Computed values

Formula & Symmetry & System & Theory & Remark & Result & measured \\
\hline
NaCl-type lanthanum antimonide & - & - & MACE-MPA-0 (machine-learned potential) & - & K_0 50 GPa & bulk modulus 71.5 GPa \\
rock-salt SrSe & Fm-3m & - & PBEsol0 & - & computed E_g (direct) 4.459 eV & smallest direct gap 4.47 eV (NaCl structure, 2 K, at X) \\
lanthanum yttrium oxide & P3m1 & at 6 GPa & GGA-PBE & - & cell volume per atom 15 A^3/atom & - \\
Si2N2O & Cmc21 & at 4 GPa & PET-OMAD-S (machine-learned potential) & without LO-TO splitting & ω_max(Γ) 1060 cm^-1 & - \\
ordered Ga0.5Al0.5N & P4/mmm & -0.75% uniaxial strain along [110] & GGA-PBEsol & - & cell parameter a 2.921 angstrom; lattice constant c 4.155 angstrom; density 5.842 g cm⁻³; nearest-neighbor distance averaged over all atoms 2.055 angstrom; shortest Ga nearest-neighbour distance 2.055 angstrom; first-shell Ga bond distance (max.) 2.077 angstrom & - \\
Cr3Si-type PtV3 & - & - & GGA-PBEsol & - & cell volume per atom 13 A^3/atom & volume 13.95 Å³/atom (diffraction) \\
InSc2N3 & P-3m1 & - & r²SCAN0 & - & computed band-gap energy 3.2 eV & - \\
Ag2RhIr & P3m1 & - & PET-OMat-S (machine-learned potential) & without LO-TO splitting & ω_max(Γ) 207 cm^-1 & - \\
B1 potassium fluoride & - & at 10 GPa & PET-OMAD-S (machine-learned potential) & - & K_0 76 GPa & KF (NaCl type, Fm-3m) at ambient pressure: bulk modulus 29.3 GPa (mean cation polyhedral modulus, equals crystal's by symmetry) \\
orthorhombic OsB2 & Pmmn & +2.4% biaxial strain in the (010) plane & GGA-PBEsol & - & intrinsic resistivity at 300 K 27 micro-ohm cm & unstrained OsB2 (orthorhombic, Pmmn): resistivity 36 μΩ cm (ceramic, 300 K, four-probe ac resistivity) \\
ZrWC2 & P-6m2 & - & optB88-vdW & - & N(E) within ~0.2 eV of E_F 0.178 states/eV per atom; ⟨v_F⟩ 4.902 10⁵ m/s & - \\
rhombohedral potassium niobate & R3m & at 2 GPa & PET-OMAD-S (machine-learned potential) & - & orientation-averaged phonon thermal conductivity at room temperature 9.422 W/m·K; κ_L (⊥ c, 300 K) 9.368 W/m·K; κ_L,c(300 K) 9.530 W/m·K; average κ_L at room temperature (isotopically pure) 9.474 W/m·K & KNbO3 (orthorhombic, Amm2) at ambient pressure: thermal conductivity 4 W/(m K) \\
Cu2CdS2 & I4/mmm & - & PET-OMat-S (machine-learned potential) & without LO-TO splitting & ω_max(Γ) 256 cm^-1 & - \\
Bi2Mg2Cd & P-3m1 & - & GGA-PBEsol & - & K_0 41 GPa & - \\
Nb2ZrHfN4 & P-6m2 & - & GGA-PBEsol & - & K_0 302 GPa & - \\
cubic cadmium sulfide & F-43m & - & DFT-LDA & - & cell volume per atom 24 A^3/atom & volume 24.81 Å³/atom (diffraction) \\